| compound | space group | case | observed | functional | result |
|---|---|---|---|---|---|
| SrYbPBr | R3m | - | - | r2SCAN+rVV10 | computed band gap with spin-orbit coupling 0.00 eV |
| IrPd3Pt12 | P4/mmm | - | - | DFT-r2SCAN | states at the Fermi level per eV per atom of its element (Ir 5d) 2.49; states at the Fermi level per eV per atom of its element (Pd 4d) 1.67; states at the Fermi level per eV per atom of its element (Pt 5d) 1.71 |
| monoclinic Lu₂Po₄Yb | P2/m, No. 10 | - | - | r2SCAN+rVV10 | electrons per atom (filled shells, Yb 5d) 1.7; band centre from the Fermi level (filled shells, Yb 5d) -5.05 eV; electrons per atom (filled shells, Yb 4f) 13.9; band centre from the Fermi level (filled shells, Yb 4f) -0.15 eV; electrons per atom (filled shells, Lu 5d) 1.9; band centre from the Fermi level (filled shells, Lu 5d) -3.53 eV |
| monoclinic Au₆Mg₂Rh | C2/m, No. 12 | - | - | DFT-r2SCAN | bulk modulus 134 GPa |
| orthorhombic As₃InSr₃ | Cmce, No. 64 | - | - | r2SCAN+rVV10 | volume 30.2 Å³/atom |
| tetragonal Ca₂InRh₄Sb₃ | P-4m2, No. 115 | - | - | DFT-r2SCAN | mean Bader basin volume (Ca) 14.3 Å³; mean Bader basin volume (Rh) 22.6 Å³; mean Bader basin volume (In) 19.2 Å³; mean Bader basin volume (Sb) 24.0 Å³ |
| orthorhombic Pd₄ScY₃ | Pmmm, No. 47 | - | - | DFT-r2SCAN | width of hyperbolic range 0.00 eV; mean interband ε2 from 800 to 2500 nm 12 |
| hexagonal BrI₃Pb₂ | P6₃mc, No. 186 | - | - | r2SCAN+rVV10 | mean Bader charge (Pb) 1.05 e; mean Bader charge (I) -0.49 e; mean Bader charge (Br) -0.61 e |
| cubic FeNb₆Pt | Pm-3, No. 200 | - | - | DFT-r2SCAN | states at the Fermi level 0.70 per eV per atom |
| monoclinic Ba₂GaOSb | P2₁/m, No. 11 | - | - | r2SCAN+rVV10 | electrons per atom (filled shells, Ba 5p) 5.9; band centre from the valence band top (filled shells, Ba 5p) -13.68 eV; electrons per atom (filled shells, Ga 4s) 1.4; band centre from the valence band top (filled shells, Ga 4s) -5.27 eV; electrons per atom (filled shells, Ga 4p) 1.8; band centre from the valence band top (filled shells, Ga 4p) -2.62 eV |
| orthorhombic Ba₄MgO₈Sb | Cmmm, No. 65 | - | - | DFT-r2SCAN | net moment 0.07 μB/atom |
| BaCuAgSb2 | I-4m2 | 121Sb Mössbauer spectrum | - | r2SCAN+rVV10 | isomer shift against InSb (Sb) 0.44 mm/s; quadrupole coupling (Sb) -13.21 mm/s; field gradient Vzz (Sb) 30.1 ×10²¹ V/m²; field gradient's asymmetry (Sb) 0.06 |
| monoclinic CoLi₂O₆Rh₂ | C2/m, No. 12 | - | - | r2SCAN+U | electron density of states mass 17 m_e; effective density of conduction states at 300 K 1.8e+21 per cm³; distance to the next conduction band of its spin 1.29 eV; hole mass 4.8 m_e; hole density of states mass 7.3 m_e; effective density of valence states at 300 K 5e+20 per cm³ |
| orthorhombic AsMnRh | Pnma, No. 62 | - | - | DFT-r2SCAN | nearest neighbours (Rh–As) 2.41 Å; nearest neighbours (Mn–As) 2.62 Å |
| monoclinic Bi₂K₃NpTe₆ | C2/m, No. 12 | - | - | r2SCAN+rVV10 | mean electron mass 0.68 m_e |
| orthorhombic MnNaS₂ | Pmn2₁, No. 31 | - | - | DFT-HSE06 | computed band gap 1.24 eV |
| monoclinic Li₃NpPb₂S₆ | C2/m, No. 12 | - | - | DFT-HSE06 | computed least direct gap 1.23 eV |
| tetragonal CsF₇Rb₂Ti | P4/mbm, No. 127 | - | - | DFT-r2SCAN | nearest neighbours (Ti–F) 1.87 Å; nearest neighbours (Rb–F) 2.81 Å; nearest neighbours (Cs–F) 2.99 Å |
| orthorhombic F₆Mn₂Zn | Pnnm, No. 58 | - | - | r2SCAN+U | nearest neighbours (Zn–F) 2.00 Å; nearest neighbours (Mn–F) 2.08 Å |
| Cd2CP2O6Cl2·5H2O | P-1 | - | - | r2SCAN+rVV10 | electron mass within layers 1.1 m_e; electron density of states mass 0.89 m_e; effective density of conduction states at 300 K 2.1e+19 per cm³; distance to the next conduction band 0.30 eV; hole mass 19 m_e; hole mass within layers 14 m_e |
| CsAgOsCl6 | C2 | - | - | r2SCAN+rVV10 | energy of formation -1.04 eV/atom |
| Sr3Pt5In6 | Pmmn | - | - | DFT-r2SCAN | mean Bader basin volume (Sr) 18.2 Å³; mean Bader basin volume (Pt) 27.4 Å³; mean Bader basin volume (In) 20.6 Å³ |
| SbPoBr | P3m1 | - | - | r2SCAN+rVV10 | hole mass (in the ab plane) 0.31 m_e; hole mass (along c) 0.17 m_e |
| orthorhombic Mn₃Ni₂O₈ | Pmn2₁, No. 31 | - | - | r2SCAN+U shifted to the HSE06 gap | onset of direct absorption at 1 per μm 3.17 eV; computed onset above band gap 0.21 eV; onset of direct absorption at 10 per μm 3.40 eV; direct absorption at 589 nm 0.00 per μm; efficiency of an ideal solar cell 0.5 μm thick by direct absorption 3.1 % |
| trigonal CsI₆TiTl | P312, No. 149 | - | - | r2SCAN+rVV10 | mean Bader basin volume (Cs) 40.8 Å³; mean Bader basin volume (Tl) 33.2 Å³; mean Bader basin volume (Ti) 10.6 Å³; mean Bader basin volume (I) 51.9 Å³ |
| hexagonal Nb₃S₆W | P6₃22, No. 182 | - | - | DFT-r2SCAN | bulk over shear modulus 1.44; longitudinal sound speed 6.09 km/s; transverse sound speed 3.66 km/s; mean sound speed 4.05 km/s; Debye temperature 462 K; minimum lattice thermal conductivity 1.1 W/(m K) |
| tetragonal CuHf₄P | P4/mcc, No. 124 | - | - | DFT-r2SCAN | unscreened plasma energy of free electrons 3.26 eV; least unscreened plasma energy over polarisations 2.80 eV; plasmonic quality −ε1/ε2 at 633 nm 0.07; sunlight absorbed by an opaque piece 41 %; daylight through a 10 nm film 24 %; mean interband ε2 from 800 to 2500 nm 42 |
| rhombohedral Br₆NaPb₂Tl | R3, No. 146 | - | - | r2SCAN+rVV10 | volume 35.4 Å³/atom |
| cubic Ba₄Nb₃O₁₂Y | Im-3m, No. 229 | - | - | DFT-r2SCAN | field gradient's asymmetry (Nb) 0.00; quadrupole coupling size (Nb) 96.3 MHz; highest NQR line (Nb) 16.1 MHz |
| Eu3UO6 | R-3 | - | - | DFT-r2SCAN | magnetisation 1.39 T; spin polarisation at Fermi level 100 % |
| orthorhombic AuBrCs₂F₈ | Immm, No. 71 | - | - | r2SCAN shifted to the HSE06 gap | refractive index at long wavelengths 1.64; electronic permittivity 2.68; refractive index at 589 nm 1.66; birefringence at long wavelengths 0.257; birefringence at 589 nm 0.277; Abbe number 42 |
| CrNbO4 | I41md | - | CrNbO4 (alloy, P42/mnm): bulk modulus 180 GPa | r2SCAN+U | gap slope with pressure -9.8 meV/GPa; computed gap slope with log volume 2.19 eV; computed least direct gap slope with log volume 1.93 eV; log moment slope with log volume 0.24; hydrostatic bulk modulus 222 GPa |